| Compound | Symmetry | System | measured | Functional | Remark | Result |
|---|---|---|---|---|---|---|
| Ta6Ga5 | P63/mmc | point defect N_{i} | - | DFT (r2SCAN) | - | E_bind (single N interstitial) 0.62 eV; V(host + one N atom) − V(host) 6.4 Å^3; change in total magnetization of the cell upon insertion of one N atom 0.00 μ_B |
| Ag2HgSnTeSe3 | P1 | (0 1 1)-oriented surface | - | DFT (r2SCAN) | perhaps lowered by a distortion | E_surf 0.23 J/m² |
| KMgSb | P4/nmm | - | volume = 31.65 Å³/atom (diffraction) | DFT (r2SCAN) | - | atomic volume 31.9 Å³/atom |
| LaGaTe2 | P21/m | - | - | DFT (r2SCAN) | - | net magnetization 0.00 μB per atom |
| Ag16CuBe7Ge8S32 | I-4 | - | - | DFT (r2SCAN) | - | crystal density 4.51 g cm⁻³; ΔE vs. competing phases 6 meV/atom; E_coh 3.66 eV/atom |
| Pd4Au3Al | C2/m | - | - | DFT (r2SCAN) | - | atomic volume 15.7 Å³/atom |
| Hf4ZrC5 | I4/m | (0 0 1)-oriented surface | - | DFT (r2SCAN) | - | E_surf 1.84 J/m² |
| Fe3Pd4 | C2/m | (3 1 -1)-oriented surface | - | DFT (r2SCAN) | - | E_surf 1.65 J/m² |
| Mn5Fe2 | C2/m | - | - | DFT (r2SCAN) | - | crystal density 6.87 g cm⁻³; ΔE vs. competing phases 68 meV/atom; E_coh 3.57 eV/atom; N(EF) 0.82 per eV per atom |
| CuInSeS | I212121 | (0 1 1)-oriented surface | - | DFT (r2SCAN) | - | E_surf 0.46 J/m² |
| CuPt-ordered GaAlAs2 | R3m | - | - | r2SCAN+rVV10 | - | crystal density 4.52 g cm⁻³; ΔE vs. competing phases 3 meV/atom; E_coh 3.75 eV/atom |
| Fe13Pb3 | Pm-3m | - | - | DFT (r2SCAN) | - | G 34 GPa; elastic modulus (E) 94 GPa |
| Pd2Ag4Zn | I4/mmm | (0 0 1)-oriented surface, slab: large | - | DFT (r2SCAN) | - | H adsorption energy (r2SCAN) 0.20 eV; S adsorption energy (r2SCAN) -0.973 eV; hydrogen adsorption energy minus sulfur adsorption energy with the r2SCAN meta-GGA functional 1.17 eV |
| Ta3Cu2 | I4/mmm | - | - | optB86b-vdW | - | net magnetization 0.00 μB per atom |
| NaSbI4 | C2/m | - | - | r2SCAN+rVV10 | - | bulk modulus B0 13 GPa |
| cubic perovskite SrFeO3 | Pm-3m | - | - | DFT (r2SCAN) | - | formation energy per atom -2.28 eV/atom |
| double perovskite Ba2TmNbO6 | - | - | - | r2SCAN+rVV10 | 4f moments left out | net magnetization 0.00 μB per atom |
| RbBa2Bi5 | Cmc21 | - | - | hybrid DFT (HSE06) | - | computed band gap 0.27 eV |
| HfWO4 | Cmmm | (010) surface | - | DFT (r2SCAN) | - | E_surf 1.16 J/m² |
| La4Ir | Pbcm | - | - | DFT-PBEsol | - | crystal density 8.01 g cm⁻³; ΔE vs. competing phases 39 meV/atom; N(EF) 1.34 per eV per atom |
| GeSi7 | P-43m | neutral point defect V_{Ge} | - | r2SCAN with the RPA's correction | - | RPA-corrected E_vac (most electronegative element) 4.16 eV |
| Y2MgNi2 | P4/mbm | - | - | DFT (r2SCAN) | - | bulk modulus B0 74 GPa |
| Fe7Al12 | P-1 | (0 1 -1)-oriented surface | - | DFT (r2SCAN) | - | E_surf 1.73 J/m² |
| HfNb2C2 | R-3m | - | - | DFT (r2SCAN) | - | bulk modulus B0 236 GPa |